rock-salt HfC (space group Fm-3m) / rSCAN / electronic DOS in a window of about ±0.4 eV centered on the Fermi energy: 0.127 states/eV per atom
AlSb (space group F-43m), at 0.5 GPa / GW (G₀W₀@PBE) / computed E_gap: 1.69 eV [measured: AlSb (F-43m) at ambient pressure: band gap 1.68 eV (27 K)]
6H-SiC (space group No. 186), starting from the P63mc structure / GFN1-xTB (tight binding) / cell volume per atom: 11.3 Å³ per atom [measured: volume 10.36 Å³/atom (6-layer polytype, diffraction)]
B₂NP (space group No. 115), uniaxial strain ε = +0.5% along [001] / r2SCAN / cell parameter a: 2.899 Å / unit cell dimension c: 4.157 Å / ρ_calc: 3.166 g cm⁻³ / ⟨dNN⟩: 1.739 Å / min. N–1NN distance: 1.689 Å / longest N bond length in the first coordination shell: 1.689 Å
3R-AgInO₂, ε_biax = +1.2% in the (0001) plane / PBEsol / lattice strain Δd/d0 of the (0001) planes: -0.684 %
Zr₂RuSi (space group No. 194) / r2SCAN (remark: without LO-TO splitting) / highest Γ-point phonon frequency: 386 cm-1
A15 V3Au (space group Pm-3n) / PBEsol / cell volume per atom: 13.9 Å³ per atom [measured: V3Au (Pm-3m): volume 15.57 Å³/atom (diffraction)]
GaP, ε_biax = +1.5% in the (001) plane / PBEsol / K0: 79 GPa [measured: unstrained GaP (zincblende, F-43m): bulk modulus 88.7 GPa]
B2 PdCu (space group Pm-3m) / MACE-MPA-0 (machine-learned potential) / cell volume per atom: 13.8 Å³ per atom [measured: volume 13.34 Å³/atom (diffraction)]
Ir₃Si (space group No. 221) / MACE-MPA-0 (machine-learned potential) / K0: 341 GPa
TaNbGe (space group No. 156) / PBEsol (remark: without LO-TO splitting) / highest Γ-point phonon frequency: 277 cm-1
cristobalite-type BPO₄ (space group No. 82), ε_biax = +0.5% in the (110) plane / r2SCAN / cell volume per atom: 10.6 Å³ per atom [measured: unstrained BPO4 (I-4): volume 10.38 Å³/atom (diffraction)]
CuAl₃ (space group No. 221) / r2SCAN / electronic DOS in a window of about ±0.2 eV centered on the Fermi energy: 0.339 states/eV per atom / ⟨vF⟩: 13.17 10⁵ m/s
Pb2SnS2Se (space group I4/mmm), +0.75% biaxial strain in the (001) plane / LDA / strain energy Es: 1.361 meV per atom / mean in-plane stress (negative in compression): 1.167 GPa
ZnO (space group F-43m) / PBE+D3(BJ) / hole effective mass mh* harmonically averaged over directions: 0.355 mₑ [measured: ZnO (wurtzite, P63mc): hole mass 0.59 m_e (single value)]
LiCu₂Si (space group No. 225) / PET-OMAD-S (machine-learned potential) / arithmetic mean of the Voigt and Reuss shear moduli: 49.90 GPa / E_VRH: 129.8 GPa / elastic stiffness coefficient c11: 132.4 GPa / elastic stiffness coefficient c12: 96.30 GPa / elastic stiffness coefficient c44: 95.74 GPa / Poisson's ratio from the Hill-averaged bulk and shear moduli: 0.300
layered LiCoO2 (space group R-3m) / PET-OMAD-S (machine-learned potential) / arithmetic mean of the Voigt and Reuss shear moduli: 89.25 GPa / E_VRH: 224.7 GPa / Poisson's ratio from the Hill-averaged bulk and shear moduli: 0.259 / speed of sound (longitudinal, polycrystalline): 7.299 km s⁻¹ / isotropic aggregate VS: 4.163 km s⁻¹ / ΘD (elastic): 691.9 K [measured: shear modulus 80 GPa (pulse-echo ultrasound), Young's modulus 191 GPa (nanoindentation), Poisson's ratio 0.24 (pulse-echo ultrasound), longitudinal speed of sound 6.96 km/s (roughly, at 95% of full density, by pulse-echo ultrasound, on a textured polycrystal), transverse speed of sound 4.09 km/s (roughly, at 95% of full density, by pulse-echo ultrasound, on a textured polycrystal)]
zinc-blende ZnSe (space group F-43m), +2.25% biaxial strain in the (001) plane / GW (G₀W₀@PBE) / computed E_gap: 2.17 eV [measured: unstrained ZnSe (F-43m): band gap 2.58 eV (298 K)]
CuAu-type NbIr / vdW-DF-cx / cell volume per atom: 15.7 Å³ per atom [measured: volume 15.65 Å³/atom (diffraction)]
ordered K₀.₇₅Na₀.₂₅I (space group No. 221) / PET-OMAD-S (machine-learned potential) / isotropic aggregate VS: 1.358 km s⁻¹ / ΘD (elastic): 131.3 K
2H-SnS2 (space group P-3m1) / PBE+D3(BJ) / cell volume per atom: 22.4 Å³ per atom
ScAlN2 (space group P4/mmm), -0.5% uniaxial strain along [110] / PBE / hole effective mass mh* harmonically averaged over directions: 0.285 mₑ / strain energy Es: 0.285 meV per atom / uniaxial stress σ (positive in tension): -1.667 GPa
Zr₂Ni (space group No. 140) / MACE-MPA-0 (machine-learned potential) / formation energy: -0.33 eV atom⁻¹ [measured: formation enthalpy -0.386 eV/atom (powder, calorimetry)]
NaLiSe (space group No. 216) / LDA / cell volume per atom: 21.3 Å³ per atom
AuCu3-type YIn₃, ε_biax = -3% in the (001) plane / r2SCAN / (ρλ)_c: 13.86 10⁻¹⁶ Ω m² / strain energy Es: 19.47 meV per atom / mean in-plane stress (negative in compression): -3.990 GPa
AlB₃N₄ (space group No. 115), ε_biax = -0.75% in the (100) plane / PBEsol / arithmetic mean of the Voigt and Reuss shear moduli: 253.0 GPa / E_VRH: 606.9 GPa / strain energy Es: 2.105 meV per atom / mean in-plane stress (negative in compression): -6.436 GPa / Poisson's ratio from the Hill-averaged bulk and shear moduli: 0.200
Cu / PBE / cell volume per atom: 12.0 Å³ per atom [measured: volume 11.81 Å³/atom (diffraction)]
Na (space group Im-3m), at 4 GPa / LDA / K0: 23 GPa [measured: Na (Im-3m) at ambient pressure: bulk modulus 6.7 GPa (from measured elastic constants)]
RuRhAl₂ (space group No. 123) / r2SCAN / lowest zone-centre optic mode frequency (negative when imaginary): 159.0 cm-1 / phonon-limited basal-plane resistivity at 300 K: 3.270 micro-ohm cm / c-axis electron-phonon resistivity at 300 K: 3.992 micro-ohm cm / total EPC strength λ: 0.121 / mean free path of electrons at 300 K: 34.10 nm
ZnTe / PBEsol on HSE06 bands + SOC / electron mobility (directional average, 300 K): 1432 cm²/(V s) / mean mobility of electrons parallel to the strained plane at T = 300 K: 1432 cm²/(V s) / electron mobility μ⊥ (perpendicular to the strained plane, T = 300 K): 1432 cm²/(V s) / p-type carrier mobility at 300 K (orientational average): 167.1 cm²/(V s) / mean in-plane hole mobility at 300 K (plane of strain): 167.1 cm²/(V s) / mobility of holes along the normal to the strained plane at T = 300 K: 167.1 cm²/(V s) [measured: electron mobility 340 cm²/(V s) (sphalerite, 298 K), hole mobility 100 cm²/(V s) (zinc blende, approximate)]
L12 Pt₃Sn, at p = 3 GPa / PBEsol (remark: without LO-TO splitting) / highest Γ-point phonon frequency: 182 cm-1
CaPd2P2 (space group I4/mmm) / PBEsol / K0: 128 GPa